First-principles data

Within DFT (r2SCAN), Au1 Cs1 Se2 (P4/mbm, No. 127) is found to have a ρ of 6.16 g cm⁻³, a ΔE vs. competing phases of -26 meV per atom and a crystal binding energy relative to isolated atoms of 3.02 eV/atom.
Within r²SCAN+rVV10, K1 Sc1 Te2 (R3m, No. 160) is found to have a ρ of 4.38 g cm⁻³, a ΔE vs. competing phases of 13 meV per atom and a crystal binding energy relative to isolated atoms of 4.01 eV/atom.
Within r²SCAN+rVV10, Br1 Mg2 P1 (Pna2<sub>1</sub>, No. 33) is found to have a ρ of 2.48 g cm⁻³ and a crystal binding energy relative to isolated atoms of 3.14 eV/atom.
KCuZnS2 (I-4m2) was studied in r²SCAN+rVV10, where its net spin moment equals 0.00 μB/atom.
Ge1 Mg1 Ni1 (P4/nmm, No. 129) was studied in DFT (PBEsol), where its phonon-limited electrical resistivity at 300 K in the lowest-resistivity direction equals 14.72 micro-ohm cm, its ratio of the resistivity along the least conductive direction to that along the most conductive equals 1.15, its ρ<sub>ph</sub>(77 K) from Ziman's resistivity formula equals 2.70 micro-ohm cm, its phonon-limited temperature coefficient of resistivity α (300 K) equals 0.36 % per K, its electron mean free time in the Drude model at 300 K equals 9.4 fs and its ħω_p (PBEsol) equals 5.81 eV.
C2 Sc1 W1 (P6<sub>3</sub>/m, No. 176) was studied in DFT (PBEsol), where its average volume per atom equals 10.9 Å³/atom.
Within r²SCAN+rVV10, Al1 Re1 Si1 (C2/m, No. 12) is found to have a conduction-band density of states effective mass of 0.78 m_0, an electron effective mass in the lightest direction of 0.29 m_0, a largest principal value of the conduction-band effective mass tensor of 0.97 m_0, a splitting between the lowest and next conduction bands at the conduction band minimum of 1.59 eV, a hole DOS mass of 0.78 m_0 and a m<sub>h</sub>* along the lightest direction of 0.18 m_0.
Cs1 O8 P2 Ta1 (C2/m, No. 12) was studied in DFT (r2SCAN), where its ρ equals 4.11 g cm⁻³, its ΔE vs. competing phases equals -26 meV per atom and its crystal binding energy relative to isolated atoms equals 5.87 eV/atom.
ScVPt6 (Fm-3m) was studied in DFT (r2SCAN), where its calculated E<sub>gap</sub> equals 0.00 eV.
Ba1 C4 O4 (I4/mcm, No. 140) was studied in DFT (r2SCAN), where its clamped-ion dielectric permittivity ε(∞) equals 3.12, its frequency of the lowest-lying optic mode at the zone centre equals 77 1/cm and its highest phonon frequency at Γ with the non-analytical term correction equals 1820 1/cm.
Within r²SCAN+rVV10, Cl8 Mg1 O6 Tb6 (P-4m2, No. 115) (remark: 4f levels left out) is found to have a calculated E<sub>gap</sub> of 5.07 eV.
Al2 Mg1 Pt1 (Fm-3m, No. 225) was studied in DFT (r2SCAN), where its net spin moment equals 0.00 μB/atom.
O3 Se1 Tl2 (P321, No. 150) was studied in r²SCAN+rVV10, averaged at 300 K, where its average effective mass of holes equals 0.77 m_0.
Within r²SCAN, of the electrons alone, at long wavelengths, Be4 K3 O18 P5 (C2, No. 5) is found to have a refractive index anisotropy (Δn) of 0.018 and a refractive index of 1.512.
B1 MgO was studied in r²SCAN, averaged at 300 K, where its average effective mass of holes equals 2.25 m_0.
Within DFT (r2SCAN), ScB (R-3m) is found to have a net spin moment of 0.00 μB/atom.
Within DFT (r2SCAN), Ga3 N3 Na4 (P3m1, No. 156) is found to have a net spin moment of 0.03 μB/atom.
Rh3InH (Pm-3m) was studied in DFT (r2SCAN), where its ρ equals 11.28 g cm⁻³, its ΔE vs. competing phases equals -19 meV per atom, its crystal binding energy relative to isolated atoms equals 4.44 eV/atom and its DOS at the Fermi level equals 0.71 per eV per atom.
I4 In1 La1 (C2/m, No. 12) was studied in r²SCAN+rVV10, where its net spin moment equals 0.00 μB/atom.
Within DFT (r2SCAN), Li3 Na5 Nb8 O24 (Pm, No. 6) is found to have a calculated E<sub>gap</sub> of 2.90 eV.
Within DFT (r2SCAN), Bi2 Ga4 O9 (Pbam, No. 55) is found to have a heat of formation of -1.82 eV/atom.
Ba1 H6 Ir1 Rb1 (P4/nmm, No. 129) was studied in DFT (r2SCAN), where its heat of formation equals -0.64 eV/atom.
Bi1 Pb1 Pd3 S2 (R-3m, No. 166) was studied in DFT (r2SCAN), where its net spin moment equals 0.00 μB/atom.
Within r²SCAN+rVV10, Cl6 Cr1 Li2 (P-31m, No. 162) is found to have an average volume per atom of 19.1 Å³/atom.
NbO2I (Ama2) was studied in rev-vdW-DF2, where its calculated minimum direct band gap equals 0.99 eV.
In experiments on SrNb2O6 (P21/c), the volume is 13.18 Å³/atom (diffraction). SrNb2O6 (P21) was studied in DFT (r2SCAN), where its average volume per atom equals 13.8 Å³/atom.
P4 Rh6 Yb1 (P-6m2, No. 187) was studied in DFT (r2SCAN) (remark: the magnetic order is undecided), where its net spin moment equals 0.02 μB/atom.
As measured, CaAl2 (Fd-3m) has a density of 2.405 g/cm³ (X-ray density). C15 CaAl<sub>2</sub> (Fd-3m, No. 227) was studied in DFT (r2SCAN), where its ρ equals 2.46 g cm⁻³, its crystal binding energy relative to isolated atoms equals 3.45 eV/atom and its DOS at the Fermi level equals 0.408 per eV per atom.
Hf1 Zr1 (Pmma, No. 51) was studied in phonons alone in PBEsol, at 300 K, where its electron λ<sub>mfp</sub>(300 K) equals 4.2 nm.
Within DFT (r2SCAN), B2 C4 Ca1 (Amm2, No. 38) is found to have an average volume per atom of 11.3 Å³/atom.
Within r²SCAN, of the electrons alone, at long wavelengths, Lu2 S3 (Pnma, No. 62) is found to have a refractive index anisotropy (Δn) of 0.088 and a refractive index of 2.749.
Within r²SCAN+rVV10, Sr4Nb3O9 (Immm) is found to have a heat of formation of -2.95 eV/atom.